We ran AM05 on tetragonal SrMgO2 [#129] and found that its volume is 13.7 Å³ per atom. When tetragonal BaGa4Si3 [#123] is calculated with HSE06, the calculated band gap is 0.00 eV. We ran HSEsol on monoclinic Cd3TeS2 [#5] and found that its calculated band gap is 1.26 eV. We ran PBEsol+DMFT on L10 IrMn [P4/mmm] (+1.5% uniaxial strain along [001]) and found that its calculated band gap is 0.00 eV. When Mg2ZnN2 [C2/m] is calculated with PET-OMat-S (machine-learned potential), the bulk modulus is 89 GPa. As measured, In2Si2O7 (C2/m) has a volume of 11.89 Å³/atom (300 K, diffraction). We ran PET-OMAD-S (machine-learned potential) on thortveitite-type indium pyrosilicate and found that its volume is 12.1 Å³ per atom. When cubic Ba2ScFeO6 [#225] is calculated with LC-ωPBE (remark: not the ground state), the bulk modulus is 172 GPa. We ran r2SCAN on tetragonal Hf5BN4 [#87] (under an applied pressure of 1.5 GPa) and found that its volume is 12.0 Å³ per atom. We ran r2SCAN on rhombohedral Ga7N3SbAs3 [#146] and found that its formation energy is -0.24 eV per atom. When trigonal CdZn5O6 [#157] is calculated with r2SCAN, the lowest optical phonon at the zone centre (negative if imaginary) is 82.18 cm⁻¹, the mean lattice thermal conductivity at 300 K is 15.66 W/(m K), the lattice thermal conductivity across the c axis at 300 K is 15.07 W/(m K), the lattice thermal conductivity along the c axis at 300 K is 16.84 W/(m K) and the mean lattice thermal conductivity at 300 K with a single isotope of each element is 16.63 W/(m K). When orthorhombic ordered RbTa0.5Nb0.5O3 [#44] is calculated with r2SCAN, the calculated smallest direct gap is 2.762 eV. When Al3P2As [Imm2] (-1.6% biaxial strain in the (001) plane) is calculated with r2SCAN, the lattice constant a is 3.856 Å, the lattice constant b is 11.56 Å, the lattice constant c is 5.621 Å, the density is 2.887 g/cm³, the mean distance to the nearest neighbour is 2.370 Å and the shortest distance from Al to its first shell of neighbours is 2.359 Å. When BiNbO4 (P-1) is measured, the optical gap is 3.36 eV (at an unstated temperature, by diffuse reflectance, on a polycrystal). We ran DD-r²SCANH on BiNbO4 [I41/a] and found that its calculated smallest direct gap is 4.805 eV. We ran HSE06 on Ti3Mo [Cmcm] and found that its lowest optical phonon at the zone centre (negative if imaginary) is -173.9 cm⁻¹. When VIrRh [P63/mmc] is calculated with SevenNet-0 (machine-learned potential), the bulk modulus is 259 GPa. We ran WC on orthorhombic OsTeSe [#31] (using the FeTeSe cell parameters) and found that its calculated band gap is 0.65 eV.